When the Pd2Au8Ag(100) surface [C2/m] (d_slab = 14.0 Å) is calculated with SG4 (remark: doubtful), the mean density of states in a window of roughly ±0.2 eV centred on EF is 0.366 states/eV per atom.

We ran r2SCAN meta-GGA on substitutional Co on the Ge site (Co_Ge) in Fe13Ge3 [Pm-3m] (substitution level 1/6) and found that its mean density of states in a window of roughly ±0.4 eV centred on EF is 0.588 states/eV per atom, its spin polarization around the Fermi energy is -39.70 %, its net spin magnetisation per cell is 69.35 μ_B and its maximum local spin moment is 2.863 μ_B.

We ran DFT-LDA on the (010) surface of Sr3MgIn [Cmcm] (11.0 Å film) (remark: doubtful: it includes the strain energy of another functional's geometry) and found that its surface energy σ is 0.4 J/m^2.

When substitutional Ta on the In site (Ta_In) in Nb3In [Pm-3n] (substitution level 1/8) is calculated with r2SCAN meta-GGA, the substitution energy E_sub is -0.5 eV.

We ran r²SCAN+D3(BJ) on stishovite (silicon dioxide) [P42/mnm] and found that its average volume per atom is 8 A^3/atom. In experiments on it, the volume is 7.77 Å³/atom (300 K, diffraction).

When Mg4YCu2 [R-3m] is calculated with GGA-PBEsol, the minimum optical phonon frequency ω_min at the Γ point (imaginary modes negative) is 44.48 cm-1.

We ran r²SCAN+D3(BJ)-ATM on a neutral Cu-on-Ga antisite (8-fold site) in Ir4CuGa3 [I4/mmm] (32-atom cell) and found that its mean density of states in a window of roughly ±0.4 eV centred on EF is 0.481 states/eV per atom.

When the (110) surface of AuAg5 [P4/mmm] (8.2 Å film) is calculated with AM05, the WF is 4.1 eV.

We ran GGA-PBEsol on the Co4PtNi4(110) surface [I4/mmm] (d_slab = 10.6 Å) and found that its WF is 5.0 eV.

We ran DFT-LDA on a neutral Ge-on-Sn antisite (Ge_Sn) in HfSn2GeO8 [Immm] (relative to the pure elements, supercell of 24 atoms) (remark: doubtful: it includes the strain energy of another functional's geometry) and found that its E_f is 0.6 eV.

When the LiSb3O4Cl2(110) surface [Amm2] (d_slab = 5.6 Å) is calculated with GGA-PBEsol (remark: doubtful: the cell's symmetry or starting geometry may have kept it from a lower structure), the electron affinity χ is 3.1 eV.

When Ru substituting for Rh (11-fold site) in ScRh6P4 [P-6] (1 in 18) is calculated with optB88-vdW, the mean density of states in a window of roughly ±0.4 eV centred on EF is 0.479 states/eV per atom.